{"formula": "Ba2CoZnO2Se2", "sg": "#156", "xc": "SevenNet-0 (machine-learned potential)", "remark": "not the ground state", "Hill-averaged shear modulus G_H [GPa]": 16.57, "polycrystalline Young's modulus (Hill) [GPa]": 44.29, "c11 [GPa]": 64.23, "c12 [GPa]": 37.62, "c13 [GPa]": 33.58, "c33 [GPa]": 68.12}
{"formula": "Zn5S2Se2Te", "sg": "#44", "xc": "Stillinger-Weber (force field)", "Hill-averaged shear modulus G_H [GPa]": 34.88, "polycrystalline Young's modulus (Hill) [GPa]": 92.32, "VRH Poisson's ratio": 0.324, "longitudinal acoustic velocity (polycrystalline average) [km s⁻¹]": 5.228, "speed of sound (shear waves, polycrystal) [km s⁻¹]": 2.670, "Debye temperature derived from elastic moduli [K]": 313.3}
{"formula": "IrRh2Al3", "sg": "#65", "xc": "PET-OMat-S (machine-learned potential)", "Hill-averaged shear modulus G_H [GPa]": 95.24, "polycrystalline Young's modulus (Hill) [GPa]": 246.8, "VRH Poisson's ratio": 0.296, "longitudinal acoustic velocity (polycrystalline average) [km s⁻¹]": 5.800, "speed of sound (shear waves, polycrystal) [km s⁻¹]": 3.123, "Debye temperature derived from elastic moduli [K]": 435.1}
{"formula": "akimotoite (magnesium metasilicate)", "xc": "PBEsol", "Hill-averaged shear modulus G_H [GPa]": 125.8, "polycrystalline Young's modulus (Hill) [GPa]": 312.5, "c11 [GPa]": 438.4, "c12 [GPa]": 147.2, "c13 [GPa]": 80.22, "c33 [GPa]": 352.2, "observed": "shear modulus = 132 GPa (ilmenite structure, 298 K, isotropic average), C11 = 472 GPa (ilmenite, single crystal), C12 = 153 GPa (single crystal, Brillouin spectroscopy at room conditions), C13 = 70 GPa (ilmenite structure, 298 K), C33 = 382 GPa (ilmenite, single crystal); MgSiO3 (phase not stated): Young's modulus = 90 GPa (ceramic)"}
{"formula": "Y10CuAu", "sg": "#139", "xc": "PET-OMat-S (machine-learned potential)", "Hill-averaged shear modulus G_H [GPa]": 19.78, "polycrystalline Young's modulus (Hill) [GPa]": 51.15, "c11 [GPa]": 63.31, "c12 [GPa]": 30.28, "c13 [GPa]": 33.40, "c33 [GPa]": 51.08}
{"formula": "Y3Pd2Zn", "sg": "P4/mmm", "xc": "PET-OMat-S (machine-learned potential)", "Hill-averaged shear modulus G_H [GPa]": 29.29, "polycrystalline Young's modulus (Hill) [GPa]": 77.81, "c11 [GPa]": 113.5, "c12 [GPa]": 57.14, "c13 [GPa]": 60.08, "c33 [GPa]": 98.96}
{"formula": "CdHg3Zn2Se6", "sg": "#156", "xc": "PBEsol", "Hill-averaged shear modulus G_H [GPa]": 16.97, "polycrystalline Young's modulus (Hill) [GPa]": 46.09, "c11 [GPa]": 74.76, "c12 [GPa]": 43.93, "c13 [GPa]": 39.27, "c33 [GPa]": 95.17}
{"formula": "cubic perovskite CsMgCl3", "sg": "Pm-3m", "xc": "SevenNet-0 (machine-learned potential)", "Hill-averaged shear modulus G_H [GPa]": 15.75, "polycrystalline Young's modulus (Hill) [GPa]": 40.22, "c11 [GPa]": 48.26, "c12 [GPa]": 20.87, "c44 [GPa]": 17.30, "VRH Poisson's ratio": 0.277}
{"formula": "YNi3Zn2", "sg": "P6/mmm", "xc": "SevenNet-l3i5 (machine-learned potential)", "Hill-averaged shear modulus G_H [GPa]": 57.35, "polycrystalline Young's modulus (Hill) [GPa]": 150.5, "c11 [GPa]": 200.2, "c12 [GPa]": 93.12, "c13 [GPa]": 93.13, "c33 [GPa]": 244.2}
{"formula": "CaF2", "sg": "Pnma", "xc": "PET-OMAD-S (machine-learned potential)", "Hill-averaged shear modulus G_H [GPa]": 31.72, "polycrystalline Young's modulus (Hill) [GPa]": 83.52, "VRH Poisson's ratio": 0.317, "longitudinal acoustic velocity (polycrystalline average) [km s⁻¹]": 5.774, "speed of sound (shear waves, polycrystal) [km s⁻¹]": 2.991, "Debye temperature derived from elastic moduli [K]": 433.1, "observed": "CaF2 (Fm-3m): shear modulus = 42 GPa (polycrystal), Young's modulus = 110 GPa, Poisson's ratio = 0.28 (polycrystal, hot forged), Debye temperature = 513.6 K (from elastic constants, ultrasonic elastic constants at low temperature); CaF2 (fluorite, Fm-3m): longitudinal speed of sound = 6.674 km/s (295.5 K, Hill average of single-crystal constants, pulse ultrasonic), transverse speed of sound = 3.62 km/s (isotropic polycrystal average)"}
{"formula": "Cu2TiCl6", "sg": "#146", "xc": "rVV10", "Hill-averaged shear modulus G_H [GPa]": 8.20, "polycrystalline Young's modulus (Hill) [GPa]": 21.78, "c11 [GPa]": 40.93, "c12 [GPa]": 20.29, "c13 [GPa]": 9.25}
{"formula": "LaAuO", "sg": "#129", "xc": "PBEsol", "Hill-averaged shear modulus G_H [GPa]": 20.66, "polycrystalline Young's modulus (Hill) [GPa]": 57.27, "c11 [GPa]": 128.3, "c12 [GPa]": 58.70, "c13 [GPa]": 64.27, "c33 [GPa]": 124.0}
{"formula": "CuAgCdSnSSe3", "sg": "#1", "xc": "PBEsol", "Hill-averaged shear modulus G_H [GPa]": 17.96, "polycrystalline Young's modulus (Hill) [GPa]": 49.01, "maximum zone-centre phonon frequency ω_max of the modelled cell [cm-1]": 308.7, "E_mix (ref. Ag2CdSnSSe3 and Cu2CdSnSSe3, both Cm) [meV per atom]": -2.395, "VRH Poisson's ratio": 0.364, "longitudinal acoustic velocity (polycrystalline average) [km s⁻¹]": 3.855}
{"formula": "MgPt6Ga", "sg": "#123", "xc": "MACE-MPA-0 (machine-learned potential)", "Hill-averaged shear modulus G_H [GPa]": 64.96, "polycrystalline Young's modulus (Hill) [GPa]": 174.8, "c11 [GPa]": 238.8, "c12 [GPa]": 164.3, "c13 [GPa]": 162.7, "c33 [GPa]": 243.6}
{"formula": "K2RbIrH6", "sg": "#225", "xc": "PET-OMAD-S+D3(BJ) (machine-learned potential)", "Hill-averaged shear modulus G_H [GPa]": 18.07, "polycrystalline Young's modulus (Hill) [GPa]": 45.70, "c11 [GPa]": 78.74, "c12 [GPa]": 9.11, "c44 [GPa]": 11.28, "maximum zone-centre phonon frequency ω_max of the modelled cell [cm-1]": 2189}
{"formula": "Na2HgTe", "sg": "#225", "xc": "PET-OMat-S (machine-learned potential)", "Hill-averaged shear modulus G_H [GPa]": 11.51, "polycrystalline Young's modulus (Hill) [GPa]": 29.12, "c11 [GPa]": 41.63, "c12 [GPa]": 10.25, "c44 [GPa]": 9.33, "VRH Poisson's ratio": 0.266}
{"formula": "chalcopyrite BeSiN2", "sg": "I-42d", "xc": "PBEsol", "Hill-averaged shear modulus G_H [GPa]": 175.0, "polycrystalline Young's modulus (Hill) [GPa]": 418.9, "c11 [GPa]": 366.9, "c12 [GPa]": 150.4, "c13 [GPa]": 159.9}
{"formula": "Pb3ZnSe2Te2", "sg": "#38", "xc": "PET-OMAD-S (machine-learned potential)", "Hill-averaged shear modulus G_H [GPa]": 16.75, "polycrystalline Young's modulus (Hill) [GPa]": 43.81, "VRH Poisson's ratio": 0.307, "longitudinal acoustic velocity (polycrystalline average) [km s⁻¹]": 2.815, "speed of sound (shear waves, polycrystal) [km s⁻¹]": 1.484, "Debye temperature derived from elastic moduli [K]": 159.0}
{"formula": "Hg5S3SeTe", "sg": "#160", "xc": "MACE-MPA-0 (machine-learned potential)", "Hill-averaged shear modulus G_H [GPa]": 13.80, "polycrystalline Young's modulus (Hill) [GPa]": 37.26, "c11 [GPa]": 64.31, "c12 [GPa]": 31.41, "c13 [GPa]": 26.98, "c33 [GPa]": 73.75}
{"formula": "BaSr2Zn", "sg": "#99", "xc": "PET-OMAD-S (machine-learned potential)", "Hill-averaged shear modulus G_H [GPa]": 10.75, "polycrystalline Young's modulus (Hill) [GPa]": 25.91, "c11 [GPa]": 34.22, "c12 [GPa]": 4.34, "c13 [GPa]": 8.21, "c33 [GPa]": 22.91}
{"formula": "AuSnSb", "sg": "#198", "xc": "PET-OMat-S (machine-learned potential)", "Hill-averaged shear modulus G_H [GPa]": 15.59, "polycrystalline Young's modulus (Hill) [GPa]": 43.63, "c11 [GPa]": 95.59, "c12 [GPa]": 60.72, "c44 [GPa]": 14.46, "VRH Poisson's ratio": 0.400}
{"formula": "VRuIrGa", "sg": "#216", "xc": "MACE-MPA-0 (machine-learned potential)", "Hill-averaged shear modulus G_H [GPa]": 78.40, "polycrystalline Young's modulus (Hill) [GPa]": 212.3, "c11 [GPa]": 287.1, "c12 [GPa]": 220.8, "c44 [GPa]": 137.8, "VRH Poisson's ratio": 0.354}
{"formula": "RbKCd2P2", "sg": "#164", "xc": "PET-OMAD-S (machine-learned potential)", "Hill-averaged shear modulus G_H [GPa]": 20.25, "polycrystalline Young's modulus (Hill) [GPa]": 49.78, "c11 [GPa]": 90.25, "c12 [GPa]": 34.24, "c13 [GPa]": 8.81, "c33 [GPa]": 34.06}
{"formula": "ZnAsInS4", "sg": "Imma", "xc": "PET-MAD-S 1.6+D3(BJ) (machine-learned potential)", "Hill-averaged shear modulus G_H [GPa]": 29.41, "polycrystalline Young's modulus (Hill) [GPa]": 78.19, "VRH Poisson's ratio": 0.330, "longitudinal acoustic velocity (polycrystalline average) [km s⁻¹]": 5.129, "speed of sound (shear waves, polycrystal) [km s⁻¹]": 2.586, "Debye temperature derived from elastic moduli [K]": 314.5}